First-principles data

AlB2P3 (space group P3m1), +1.5% uniaxial strain along [0001] by r2SCAN => theoretical bandgap 0.34 eV
rhombohedral Al2GaInN4 (space group R3m), -3.6% equibiaxial strain in (0001), other strain components zero by HSE06 => theoretical bandgap 2.15 eV
monoclinic MgAg2GeSe2Te2 (space group C2) by GW (G0W0@r2SCAN) => theoretical bandgap 1.05 eV
rhombohedral Sc2SbTe (space group R-3m), with the lattice vectors of Sc2SbSe by SCAN => D(E) averaged from about 0.2 eV below to about 0.2 eV above E_F 0.442 states/eV per atom, mean Fermi speed 5.698 10⁵ m/s
tetragonal Sn2ZrHfAs2 (space group P4mm) by r2SCAN => average volume per atom 21.6 Å^3/atom
orthorhombic BaIBr (barium bromoiodide) (space group Pnma) by r2SCAN+D3(BJ) => static k value 8.9 [expt.: static permittivity 9.93 (orthorhombic, capacitance measurement)]
tetragonal CuPd5 (space group P4/mmm) by PBEsol (remark: without LO-TO splitting) => highest phonon wavenumber at q = 0 (without LO–TO splitting) 239 cm⁻¹
tetragonal Al2RhZr (space group P4/mmm) by PBEsol => incompressibility 146 GPa
orthorhombic CuSn3O4 (space group Amm2) by LAK => theoretical bandgap 0.00 eV
cubic TlIrNbLi (space group F-43m) by PET-MAD-S 1.6+D3(BJ) (machine-learned potential) => formation energy per atom -0.17 eV atom⁻¹
yuanjiangite (SnAu), ε = +1% along [11-20], all other strain components zero by LAK => D(E) averaged from about 0.2 eV below to about 0.2 eV above E_F 0.308 states/eV per atom, mean Fermi speed 11.81 10⁵ m/s
orthorhombic K2Se (potassium selenide) (space group Fdd2) by PET-OMat-S (machine-learned potential) (remark: without LO-TO splitting) => highest phonon wavenumber at q = 0 (without LO–TO splitting) 149 cm⁻¹